| formula | space group | case | measured | theory | remark | volume [Å³/atom] |
|---|---|---|---|---|---|---|
| Ca3Au2AgIn3 | P-62m | - | - | PET-OMAD-S (machine-learned potential) | - | 23.1 |
| W3ReO12 | Cm | - | - | PBEsol | - | 13.7 |
| BaSrCaPbSe4 | P-1 | P-1 order | - | HSE06 | - | 30.8 |
| Zn2MnWO6 | P21/c | - | - | PET-OMat-S (machine-learned potential) | - | 11.3 |
| MgYRh2Si2 | P-3m1 | - | - | MS0 | - | 16.7 |
| Ir4Rh2NiAl7 | C2/m | - | - | PBEsol | - | 13.1 |
| Ag2InSeS2 | Cc | +3% biaxial strain in the (001) plane | - | r2SCAN | - | 25.6 |
| VMo2 | I4/mmm | - | - | r2SCAN | - | 14.8 |
| L12 FePt3 | - | +1.6% uniaxial strain along [111] | unstrained FePt3 (Pm-3m): volume = 14.42 Å³/atom (diffraction) | r2SCAN | not the ground state | 14.8 |
| Ga4Se3S | Cm | Cm order with 44% unlike pairs | - | rVV10 | - | 24.8 |
| γ-Li3PO4 | - | - | volume = 9.85 Å³/atom (diffraction) | PET-OMAD-S (machine-learned potential) | - | 9.8 |
| TiSe2 | P63mc | +0.8% biaxial strain in the (0001) plane | unstrained TiSe2 (P-3m1): volume = 21.80 Å³/atom (diffraction) | r2SCAN+D3(BJ) | - | 22.4 |
| Al3Mo2Cu | P4/mmm | +2% biaxial strain in the (001) plane | - | HSE06 | - | 15.3 |
| In2Al4As3Bi3 | P3m1 | - | - | PET-OMAD-S+D3(BJ) (machine-learned potential) | - | 27.9 |
| YPd4Cu2Si | R-3m | +0.75% biaxial strain in the (0001) plane | - | HSE06 | - | 15.4 |
| Pb3Zn3Se4Te2 | P3m1 | - | - | AM05 | - | 32.7 |
| ST12 Si | - | - | Si (Fd-3m): volume = 20.02 Å³/atom (300 K, diffraction) | SevenNet-0 (machine-learned potential) | - | 18.5 |
| Mg4Se2I3Br | Cm | - | - | HSE06+D3(BJ) | - | 25.9 |
| Sc2ZrPd | P4/mmm | - | - | vdW-DF-cx | - | 20.0 |
| NiH3 | Pm-3m | - | - | rMS-RPBEl | - | 4.6 |
| AuSbO2 | R-3m | -3% biaxial strain in the (0001) plane | - | MACE-MPA-0 (machine-learned potential) | - | 17.0 |
| Ce2Se2BrCl | P-4m2 | -2% uniaxial strain along [001] | - | PET-OMat-S (machine-learned potential) | - | 25.9 |
| AgAuSnO2 | C2/c | - | - | SevenNet-0 (machine-learned potential) | - | 16.9 |
| Fe4CoMn3 | P4/mmm | - | - | PBEsol | doubtful | 10.4 |
| NbMoWSSe5 | Cm | +1.2% biaxial strain in the (001) plane | - | rev-vdW-DF2 | - | 20.8 |
| S | C2221 | - | S (Fddd): volume = 25.76 Å³/atom (298 K, diffraction) | BEEF-vdW | - | 30.8 |
| HfSc2PdCu2Zn3 | Amm2 | -0.75% biaxial strain in the (001) plane | - | r2SCAN | - | 16.2 |
| CdHg2ZnS4 | C2 | - | - | HSE06 | - | 24.2 |
| Hf2ZrSiC4 | P3m1 | P3m1 order with 20% unlike pairs | - | r2SCAN | - | 14.6 |
| ZrCrSi4C6 | Pmm2 | -3% uniaxial strain along [001] | - | PET-OMat-S (machine-learned potential) | - | 11.3 |
| TiPt2Al | P4/mmm | -3% biaxial strain in the (001) plane | - | r2SCAN | - | 14.4 |
| NaAgGaAlO4 | I-4 | I-4 order with 100% unlike pairs | - | SevenNet-l3i5 (machine-learned potential) | - | 13.4 |